Simulation summary

In the lab, LiO3Ta (R3c) shows a volume of 10.56 Å³/atom (diffraction). With PW91, we obtain for ferroelectric LiO$_{3}$Ta in R3c, #161 a mean atomic volume of 11 Å³/atom. With PBE+D3(BJ), we obtain for Cl substituting for S (site 1 of 4) in WMoS4 in P-3m1 (4.17% Cl) (remark: doubtful) a lattice parameter c of 24.20 angstrom. With DFT (LDA), we obtain for Cl substituting for Se (site 1 of 6) in NbWSSe3 in Pm (16.7% Cl) (remark: doubtful) a DOS within ~0.4 eV of E$_{F}$ of 0.273 states/eV per atom. With SevenNet-l3i5 (machine-learned potential), we obtain for GaN$_{4}$Sc$_{3}$ in Pm$\bar{3}$m, #221 a ΔH$_{f}$ of -1.5 eV per atom. Calculations on the (010) CdSb surface in Pbca, #61 (4.1 Å thick) with DFT-r2SCAN yield a conduction band minimum below the vacuum level of 3.5 eV. With DFT (LDA), we obtain for CdCl$_{4}$Zn in C2/m, #12 (remark: doubtful) a direction-averaged hole mass m$_{h}$ (harmonic mean) of 1.319 m0. With DFT-PBEsol, we obtain for an antimony-for-arsenic substitution (Sb$_{As}$) (site 2 of 2) in AsNi in Cm, #8 (1/18 substitution) a DOS within ~0.4 eV of E$_{F}$ of 0.536 states/eV per atom. Calculations on the (11$\bar{2}$0) As$_{4}$CdIn$_{4}$S surface in R3m, #160 (6.5 Å thick) with r²SCAN+D3(BJ) (remark: doubtful: it includes the strain energy of another functional's geometry) yield a surface energy of 0.7 J/m^2. Calculations on Al$_{3}$InN$_{4}$ in P$\bar{4}$3m, #215 with PBE+D2 yield a formation energy referenced to the F$\bar{4}$3m phases of InN and AlN of 67.18 meV/atom. In experiments on AlCu (body-centered orthorhombic), the density is 5.13 g/cm³. With DFT-PBE, we obtain for AlCu in R$\bar{3}$m, #166 a unit cell dimension a of 2.782 angstrom, a lattice parameter c of 12.36 angstrom, a density of 5.442 g/cm³, an avg. NN distance r$_{NN}$ of 2.613 angstrom and a min. internuclear distance of 2.613 angstrom. Calculations on a two-dimensional crystal of GeSe$_{2}$Sn in P2$_{1}$/m, #11 (2 ML) with DFT (LDA) yield an ionization energy of 4.9 eV. With DFT-PBEsol, we obtain for the (110) surface of Heusler VMn2Al in Fm-3m (8.1 Å film) (remark: doubtful) a workfunction of 4.9 eV. With r²SCAN+D3(BJ), we obtain for a bromine-for-selenium substitution (Br$_{Se}$) (site 1 of 2) in HfSSe in P$\bar{3}$m1, #164 (1/16 substitution) a unit cell dimension a of 3.686 angstrom, a lattice parameter c of 24.22 angstrom, an average distance from the impurity site to the 3 nearest atoms of 2.773 angstrom and a volume change per atom of -0.197 %. With r²SCAN+D3(BJ), we obtain for a chlorine-for-sulfur substitution (Cl$_{S}$) (next to 2 Pd and 1 Pt) in PdPtS$_{2}$Te$_{2}$ in Pm, #6 (1/8 substitution) (remark: doubtful: the cell's symmetry or starting geometry may have kept it from a lower structure) a unit cell dimension a of 4.942 angstrom, a length of lattice vector b of 3.814 angstrom, a lattice parameter c of 6.655 angstrom, an average distance from the impurity site to the 3 nearest atoms of 2.647 angstrom and a volume change per atom of 1.823 %. With DFT (LDA), we obtain for CIY in C2/m, #12 a DOS within ~0.4 eV of E$_{F}$ of 0.256 states/eV per atom. With DFT-PBE, we obtain for a neutral Al vacancy (next to 8 Al and 4 Nb) in NbMoAl6 in P4/mmm (32-atom cell) (remark: doubtful) a DOS within ~0.4 eV of E$_{F}$ of 0.311 states/eV per atom.